Q: What does HSE06 give for cubic Cd3SnTe4 in Pm-3m (sheared by +0.75% between the [110] and [001] axes)?
A: The density of states within about 0.2 eV of the Fermi level is 0.149 states/eV per atom.

Task: estimate the optB88-vdW result for ZrPdGa in P63/mmc.
Answer: density of states within about 0.2 eV of the Fermi level 0.534 states/eV per atom

Q: What does MS2 give for cubic Au3AsSe4 in P-43m?
A: The density of states within about 0.2 eV of the Fermi level is 0.538 states/eV per atom.

Q: What does LDA give for tetragonal Nb4CrOsB4 in P4/m?
A: The density of states within about 0.2 eV of the Fermi level is 0.483 states/eV per atom.

Q: What does PBEsol give for RuCoNiSi6 in Imm2 (at 9 GPa)?
A: The density of states within about 0.2 eV of the Fermi level is 0.314 states/eV per atom.

Q: What does rMS-RPBEl give for tetragonal PdNiInSn in P4mm (keeping the PdNiInBi lattice)?
A: The density of states within about 0.2 eV of the Fermi level is 0.416 states/eV per atom and the mean Fermi velocity is 6.340 10⁵ m/s.

Task: estimate the r²SCAN result for monoclinic Ca2Pd6Ga in C2/m (+1% [100] uniaxial strain).
Answer: density of states within about 0.2 eV of the Fermi level 0.321 states/eV per atom, energy relative to the unstrained cell 0.578 meV/atom and uniaxial stress, positive in tension 1.011 GPa

Q: What does PBEsol give for orthorhombic Sr4Ni3P in Pmm2?
A: The density of states within about 0.2 eV of the Fermi level is 0.562 states/eV per atom, the shear modulus (Hill average) is 20.61 GPa, the Young's modulus (Hill average) is 52.19 GPa, the Poisson's ratio (Hill average) is 0.266, the longitudinal speed of sound in a polycrystal is 3.718 km/s and the transverse speed of sound in a polycrystal is 2.100 km/s.

Q: What does SOGGA give for Sn8Pb in I4/mmm (remark: doubtful)?
A: The density of states within about 0.2 eV of the Fermi level is 0.480 states/eV per atom.

Q: What does LDA give for tetragonal VFe3 in I4/mmm (keeping the VPt3 lattice) (remark: doubtful)?
A: The density of states within about 0.2 eV of the Fermi level is 1.432 states/eV per atom, the mean Fermi velocity is 2.170 10⁵ m/s, the spin polarisation near the Fermi level is -70.08 % and the largest spin moment on one atom is 2.406 μB.

Q: What does PBEsol give for hexagonal TiPdNiAl in P-6m2 (+2% (10-10) biaxial strain) (remark: doubtful: the differences between the cells may be largely numerical noise or rounding)?
A: The density of states within about 0.2 eV of the Fermi level is 0.745 states/eV per atom.

Q: What does HSE06 give for tetragonal AgCuBi in I4/mmm?
A: The density of states within about 0.2 eV of the Fermi level is 0.361 states/eV per atom.

Task: estimate the r²SCAN result for tetragonal NiAu3In in I4mm (-2% (100) biaxial strain).
Answer: density of states within about 0.2 eV of the Fermi level 0.498 states/eV per atom, energy relative to the unstrained cell -0.237 meV/atom and mean in-plane stress, positive in tension 0.014 GPa

Q: What does r²SCAN give for orthorhombic PtCo3B2 in Fmm2 (keeping the NiCo3B2 lattice)?
A: The density of states within about 0.2 eV of the Fermi level is 0.614 states/eV per atom, the spin polarisation near the Fermi level is -43.49 % and the largest spin moment on one atom is 1.292 μB.

Q: What does r²SCAN give for trigonal Ni2Al3 in P-3m1 (keeping the Rh2Al3 lattice)?
A: The density of states within about 0.2 eV of the Fermi level is 0.257 states/eV per atom, the shear modulus (Hill average) is 72.57 GPa, the Young's modulus (Hill average) is 168.0 GPa, the elastic constant C11 is 175.7 GPa, the elastic constant C12 is 39.07 GPa and the elastic constant C13 is 30.27 GPa.
In the lab, unstrained Ni2Al3 (P-3m1) shows a Young's modulus of 224 GPa.

Q: What does OFR2 give for L10 iron platinum (at a pressure of 2 GPa)?
A: The density of states within about 0.2 eV of the Fermi level is 0.599 states/eV per atom, the mean Fermi velocity is 5.381 10⁵ m/s, the spin polarisation near the Fermi level is -38.34 % and the largest spin moment on one atom is 2.946 μB.
Experimentally, FePt (P4/mmm) has an ordered moment of 2.8 μB (for Fe, by neutron diffraction, on a bulk sample).